First-principles data

r2SCAN+SOC run on tetragonal GaInCu2Te4 (I-4), +0.75% biaxial strain in the (110) plane finished: calculated E_gap = 0.35 eV; vs experimental value: GaInCu2Te4 (alloy, I-42d): band gap = 1.27 eV (film, optical absorption)
r2SCAN run on trigonal InSrCsI6 (P312) (remark: doubtful) finished: directionally averaged hole effective mass (harmonic mean) = 7.620 m0
optPBE-vdW run on rhombohedral MoW4Ta2 (R-3m) finished: atomic volume = 16.7 Å³/atom
HSE06 run on triclinic Cu3As2O8 (P-1) (remark: not the ground state) finished: calculated E_gap = 3.34 eV
PET-MAD-S 1.6 (machine-learned potential) run on orthorhombic Au2BaP4 (Fddd) (remark: without LO-TO splitting) finished: ω_max(Γ) = 444 cm-1
MEAM (force field) run on tetragonal NiCo3Mn4 (P4/mmm) finished: C11 = 148.9 GPa, C12 = 197.3 GPa, C13 = 165.2 GPa, C33 = 194.7 GPa, C44 = 91.39 GPa
PBEsol run on GaAlNAs (P2221) (remark: doubtful: the average over energy may be far from the value at the Fermi level itself, and can even change the other way) finished: N(E) within ~0.2 eV of E_F = 0.184 states/eV per atom
r2SCAN run on monoclinic Ca2N2S (C2/c) finished: calculated E_gap = 0.00 eV
MS-PBEl run on BaLi3 (Pmmm), on the lattice of BaMg3 (remark: doubtful) finished: N(E) within ~0.2 eV of E_F = 0.786 states/eV per atom, mean Fermi velocity ⟨v_F⟩ = 3.891 10⁵ m/s
PBEsol run on SrNb2O6 (C2/m) (remark: doubtful) finished: directionally averaged hole effective mass (harmonic mean) = 1.232 m0
r2SCAN run on tetragonal AlFe3V2 (P4/mmm) finished: net spin moment = 0.17 μ_B/atom
PBEsol run on monoclinic Au4Ag4SeS3 (Cm) finished: ΔE_f = 0.00 eV/atom
PBEsol run on tetragonal ScBaLiP2 (I-4m2) finished: atomic volume = 22.7 Å³/atom
HSE06 run on orthorhombic Al4GeHfO10 (Amm2), at 5 GPa finished: calculated lowest direct band-gap energy E_dir = 6.110 eV
PBEsol run on TiCu2Ir (Fm-3m) (remark: doubtful: the cell is unstable against strain in DFT) finished: C11 = 85.46 GPa, C12 = 274.9 GPa, C44 = 110.6 GPa
HSE03 run on RbVCl3 (P63/mmc) (remark: not the ground state; doubtful: it relaxed to a cell whose proportions differ from the given one's by over 8%) finished: maximum local spin moment = 2.637 Bohr magnetons; vs experimental value: ordered moment = 2.3 μB (for V, extrapolated to 0 K)
WC run on cubic ordered Hf0.5Zr0.5Rh2 (F-43m) finished: N(E) within ~0.2 eV of E_F = 1.038 states/eV per atom
r2SCAN run on tetragonal CuAgBa2Te2F2 (P-4m2) finished: directionally averaged hole effective mass (harmonic mean) = 0.591 m0
r2SCAN run on tetragonal Ni2Zr2GeSi (P4mm) finished: N(E) within ~0.2 eV of E_F = 0.521 states/eV per atom, isotropically averaged Drude plasma energy = 2.882 eV, unscreened plasma energy in the basal plane = 3.201 eV, intraband plasma energy for polarisation parallel to the c axis = 2.104 eV, ρ_0λ averaged over transport directions = 18.48 10⁻¹⁶ Ω m², (ρλ)_ab = 14.54 10⁻¹⁶ Ω m²
PET-OMat-S (machine-learned potential) run on monoclinic Os2Ca2Ge2C (C2/m), on the lattice of Ca2Fe2Ge2C finished: lowest optical phonon frequency at Γ (imaginary shown as negative) = 115.6 cm-1
PBEsol run on tetragonal Cs2AsF5 (I4mm) finished: CBM effective mass = 1.83 m0
PBEsol run on tetragonal Al5GaP6 (P-4m2), at 1 GPa (remark: without LO-TO splitting) finished: ω_max(Γ) = 484 cm-1
r2SCAN run on orthorhombic Au2SiSe3 (Imm2) finished: lowest optical phonon frequency at Γ (imaginary shown as negative) = -31.50 cm-1
LDA run on tetragonal MgCN2 (magnesium carbodiimide) (I-42d) (remark: doubtful: it includes the strain energy of another functional's geometry) finished: ΔE_f = -0.68 eV/atom; vs experimental value: MgCN2 (R-3m): formation enthalpy = -61 kcal/mol (298 K)
LDA run on Cd4ZnSe2Te3 (Imm2) finished: ΔE_f = -0.42 eV/atom
HSE06 run on monoclinic Al3Ti2 (C2/m) finished: ΔE_f = -0.34 eV/atom
BLYP run on Sr2NiO2F2 (I4/mmm) finished: net spin moment = 0.10 μ_B/atom
HISS run on Cs2GeCl5Br (I4mm), +0.8% uniaxial strain along [110] finished: atomic volume = 32.1 Å³/atom
PET-OMat-S (machine-learned potential) run on hexagonal ZnCsP (P63/mmc) finished: ΔE_f = -0.40 eV/atom
PBEsol run on hexagonal PdYP (P63/mmc), +3% biaxial strain in the (0001) plane, other dimensions held (remark: without LO-TO splitting) finished: ω_max(Γ) = 268 cm-1
SCAN run on trigonal PbGe12Si3 (P3m1) finished: calculated E_gap = 0.00 eV
r2SCAN run on Ag2Al2Se3Te (C2) finished: D_calc = 5.050 g/cm^3, mean NN distance = 2.494 Å, length of lattice vector a = 12.64 Å, b-axis length = 6.042 Å, unit-cell edge length c = 6.164 Å, cell angle beta (conventional cell) = 117.7 degrees